crystal	symmetry	system	functional	calculated E$_{g}$ (direct) [eV]	experimental value
YTaO4	P21/c	-	r2SCAN	3.221	YTaO4 (C2/c): band gap = 5.0 eV (transmittance)
2H-SiC	P6$_{3}$mc	+1.12% shear strain between [0001] and [1-100]	HSE06@PBE	5.075	unstrained SiC (3C, F-43m): smallest direct gap = 6.0 eV (298 K)
ordered Sn$_{0.125}$Ge$_{0.125}$Si$_{0.75}$	R3m	-	PBE	0.253	-
cubic perovskite SrTiO$_{3}$	-	-	B3LYP	3.838	smallest direct gap = 3.75 eV (cubic perovskite)
zinc-blende AlP	F-43m	-	PBE	3.377	smallest direct gap = 3.6 eV (298 K)
InGaPAs	P$\bar{4}$m2	+0.75% biaxial strain in the (001) plane	PBEsol	0.336	-
KLaTi2O6	Fm-3m	on the lattice of KLaHf2O6	PBEsol+U	1.657	-
strontium hafnium tin oxide (Sr$_{2}$HfSnO$_{6}$)	I4/m	-	PBE	4.250	-
ordered In$_{0.6}$Al$_{0.4}$P	I$\bar{4}$m2	+1% biaxial strain in the (001) plane	revPBE+D3	1.356	In0.6Al0.4P (alloy, P63mc): band gap = 2.23 eV (nanostructure, 300 K, photoluminescence)
indium gallium aluminum oxide (In$_{2}$GaAlO$_{6}$)	P$\bar{6}$m2	-	PW91	1.750	-
ordered WSe$_{1.5}$S$_{0.5}$	-	freestanding sheet	HSE06@PBE	2.074	-
cubic perovskite LaAlO$_{3}$	-	+3% biaxial strain in the (111) plane	HSE06	4.739	unstrained LaAlO3 (perovskite, R-3c): band gap = 5.6 eV
CdI2-type MgBr2	P-3m1	+1% biaxial strain in the (0001) plane	GW (G₀W₀@PBE)	6.298	unstrained MgBr2 (P-3m1): band gap = 8.2 eV
ordered Mg$_{0.2}$Zn$_{0.8}$O	R3m	+1% biaxial strain in the (0001) plane	PBEsol+D3(BJ)	0.887	Mg0.2Zn0.8O (alloy, Fm-3m): smallest direct gap = 4.73 eV (film, abstract says band gap)
gallium telluride (GaTe)	-	freestanding sheet, on the lattice of GaSe	HSEsol	2.964	-
cubic antiperovskite Na$_{3}$OI	-	+1.2% biaxial strain in the (001) plane	GW (G₀W₀@PBE)	3.118	-
potassium indium tantalum chloride (K$_{4}$InTaCl$_{12}$)	R$\bar{3}$m	-1.5% biaxial strain in the (0001) plane	HSE06@PBE	3.084	-
GeSi$_{2}$O$_{6}$	C222	+3.6% biaxial strain in the (100) plane	GLLB-SC	7.380	-
mercury phosphide (HgP$_{2}$)	P2$_{1}$/c	on the lattice of ZnP2	PBE+D3	0.853	-
tetragonal CsAuI$_{3}$	-	+2.4% biaxial strain in the (100) plane	PBE	0.853	unstrained CsAuI3 (mixed-valence double perovskite, I4/mmm): band gap = 1.31 eV (direct)
TiGeSiO$_{6}$	P2	-3% uniaxial strain along [010], other dimensions held	r2SCAN	5.006	-
Al$_{2}$CS	P3m1	-	PBE0	3.962	-
CaH$_{2}$O$_{2}$	P$\bar{3}$m1	-0.75% biaxial strain in the (0001) plane	GW (G₀W₀@LDA)	7.023	-
magnesium cadmium zinc oxide (MgCd$_{4}$Zn$_{3}$O$_{8}$)	Pm	+1.2% uniaxial strain along [001]	HSE06@PBE	1.781	-
ordered Sn$_{0.375}$Si$_{0.625}$	P$\bar{4}$3m	-1.2% uniaxial strain along [111]	B3LYP	1.667	-
vacancy-ordered double perovskite Rb$_{2}$TeCl$_{6}$	Fm$\bar{3}$m	-1.2% biaxial strain in the (001) plane	PBE0@PBE	4.329	-
SeBr$_{4}$	P2$_{1}$2$_{1}$2$_{1}$	-	HSE06	2.223	-
tin cadmium oxide (SnCdO$_{2}$)	P4mm	on the lattice of SnZnO2	LDA	0.960	-
cubic SrZrO3	Pm-3m	at 5 GPa, started as Pm-3m	PBEsol	3.587	-
beta-CuCl	-	+2% uniaxial strain along [1-100]	PW91	0.581	unstrained CuCl (F-43m): band gap = 3.39 eV (low temperature, exciton energy plus binding energy, exciton spectroscopy)
zinc-blende CdSe	F-43m	on the lattice of CdS	HSE06	1.431	unstrained CdSe (zincblende, F-43m): band gap = 1.7 eV (300 K)
HfGeSi$_{2}$O$_{8}$	P3	-	PBE	4.414	-